Simulation summary

compound, symmetry, case, method, remark, result, observed
PbSn4Se5, I4/mmm, "(100) surface, 4.3 Å film", r²SCAN, -, electron affinity 3.52 eV, -
AgAl, R-3m, "neutral Ag vacancy, 32-atom cell", LDA, -, density of states within about 0.4 eV of the Fermi level 0.349 states/eV per atom, -
trigonal TiCuAl(112̄0) slab, "P3m1, No. 156", 6.9 Å film, LDA, -, work function 3.60 eV, -
monoclinic Hf₂ZrTi₂S₁₀, "C2, No. 5", -, PBE+D3(BJ), -, formation energy -1.57 eV per atom, -
β-tin Si, I41/amd, "(001) surface, 4.6 Å film", revPBE, -, density of states within about 0.2 eV of the Fermi level 0.415 states/eV per atom, -
orthorhombic K₂GeAs₂, "Ibam, No. 72", "neutral missing As atom, 30-atom cell", PBEsol, -, mean outward shift of the defect site's first shell of neighbours -0.154 Å; largest shift of a host atom 0.243 Å, -
GaAlO3, Cm, "N substituting for O (next to 3 Ga), 8.33% N", PBE0@PBE, doubtful, theoretical widest gap near the Fermi level 3.542 eV, "GaAlO3 (alloy, R-3c): band gap 6.45 eV (film, XPS energy-loss onset)"
RbMgBO3, P63/mmc, "Ge substituting for B, 1 in 6", TPSS, doubtful: it includes the strain energy of another functional's geometry, substitution energy 3.64 eV, -
trigonal SnGe₂SeTe₂(112̄0) slab, "P3m1, No. 156", 4.2 Å film, PBEsol, -, ionization energy 4.57 eV, -
In3Al5P8, Cm, -, PBE+D3(BJ), -, theoretical widest gap near the Fermi level 1.505 eV; theoretical gap between filled and empty levels 1.505 eV, -
Zn2SSe, P3m1, "(11-20) surface, 5.9 Å film", PBE, -, mean distance to the nearest neighbour 2.333 Å; distance between the film's outermost nuclei 4.365 Å; shortest distance between two atoms 2.268 Å, -
rhombohedral Li₇TaO₆, "R3, No. 146", -, HSEsol, -, theoretical widest gap near the Fermi level 6.104 eV; theoretical gap between filled and empty levels 6.104 eV, -